Calculated properties

* argutite (GeO2), +1.8% shear strain between [001] and [100]: SOGGA (remark: without LO-TO splitting) top optical phonon 822 cm⁻¹ [measured: unstrained GeO2 (rutile-type, P42/mnm): highest zone-centre phonon 873 cm⁻¹ (300 K, micro-Raman spectroscopy)]
* intermetallic VPd2Ni (P4/mmm), on the lattice of VPd2Au: SevenNet-l3i5 (machine-learned potential) (remark: without LO-TO splitting) top optical phonon 208 cm⁻¹
* La4O (Pm-3m), -2.4% biaxial strain in the (110) plane, other dimensions held: r2SCAN (remark: without LO-TO splitting) top optical phonon 296 cm⁻¹
* SeO2 (P42/mbc), +2.25% shear strain between [110] and [001]: SevenNet-0+D3(BJ) (machine-learned potential) (remark: without LO-TO splitting) top optical phonon 858 cm⁻¹